Formula  Space group  Case  Theory  Remark  Volume per atom [Å^3/atom]  measured
SiIn  I-4m2  -  PET-MAD-S 1.6 (machine-learned potential)  -  21  -
GeSi2N4  Pm  -  PET-OMat-S (machine-learned potential)  -  11  -
Ag3Cu2Au3  P-4m2  under biaxial strain of -1.5% in the (001) plane  MACE-MPA-0 (machine-learned potential)  -  16  -
TiWS2Se2  P3m1  -  GFN1-xTB (tight binding)  doubtful: it relaxed to a cell whose proportions differ from the given one's by over 8%  17  -
GeO  Cmc21  -  rev-vdW-DF2  -  15  -
NiAs-type titanium arsenide  -  -  DFT-PBE  -  18  -
Sr5Sb3O12  P-1  uniaxially strained by +0.8% along [010]  MACE-MPA-0 (machine-learned potential)  -  15  -
Hf4CN3  Cmmm  under biaxial strain of +0.5% in the (001) plane  DFT-PBE  -  12  -
BiReO4  Cmcm  -  PET-MAD-S 1.6 (machine-learned potential)  -  13  volume 13.20 Å³/atom (diffraction)
MoNbSe3Te  P3m1  under biaxial strain of -1.6% in the (0001) plane  DFT (LDA)  -  21  -
TiLa2CaO6  P21/c  uniaxially strained by +1.5% along [010]  MACE-MPA-0 (machine-learned potential)  -  14  -
ordered Cd0.5Zn0.5S0.5Se0.5  R3m  under biaxial strain of +0.5% in the (0001) plane  Stillinger-Weber (force field)  -  24  -
CoScLiH5  P4/nmm  under biaxial strain of -3% in the (001) plane  PET-OMat-S (machine-learned potential)  -  8  -
magnesia (MgO)  -  under biaxial strain of +4.5% in the (111) plane  DFT-PBE  -  10  unstrained MgO (Fm-3m): volume 9.44 Å³/atom (diffraction)
AlAg2LaO4  C2/m  under 10 GPa  DFT-PBEsol  -  14  -
Hf3Ge3N8  P-6  -  DFT-r2SCAN  -  15  -
Cr2LaKO6  P4/mmm  under 2 GPa  PET-OMat-S (machine-learned potential)  -  12  -
GaScO3  Pnma  -  DFT-r2SCAN  -  10  -
YZnGaO4  R3m  -  DFT-PBEsol  -  12  -
SnHgK2Cl6  P4/mmm  -  MACE-MPA-0 (machine-learned potential)  -  32  -
gaspéite (nickel(II) carbonate)  -  -  CHGNet 0.3.0 (machine-learned potential)  -  9  volume 8.98 Å³/atom (diffraction)
fluorite-type CoSi2  Fm-3m  -1% biaxial strain in the (001) plane  DFT-PBEsol  -  12  unstrained CoSi2 (Fm-3m): volume 12.87 Å³/atom (diffraction)
tetragonal PTO  P4mm  uniaxially strained by -1.5% along [110]  DFT-PBE  -  14  unstrained PbTiO3 (P4mm): volume 12.63 Å³/atom (diffraction)
PbHgO3  R32  -  DFT-r2SCAN  -  15  -
MoCaSrO4  I4mm  -  MACE-MPA-0 (machine-learned potential)  -  14  -
Al2Hf3Ba3As2  P-4m2  -  SevenNet-l3i5 (machine-learned potential)  -  38  -
InSc2YN4  P4/mmm  -  DFT-r2SCAN  -  13  -
lithium zinc nitride (LiZnN)  F-43m  under biaxial strain of +1.6% in the (110) plane  DFT-PBEsol  -  10  unstrained LiZnN (F-43m): volume 9.67 Å³/atom (diffraction)
Al2InBN4  P3m1  -  PET-MAD-S 1.6 (machine-learned potential)  -  11  -
NbMgC2  P4/mmm  -  DFT-r2SCAN  -  11  -
delafossite CuYO2  R-3m  uniaxially strained by -0.5% along [0001]  SevenNet-0 (machine-learned potential)  -  16  -
CdCuO2  P3m1  -  MACE-MPA-0 (machine-learned potential)  -  14  -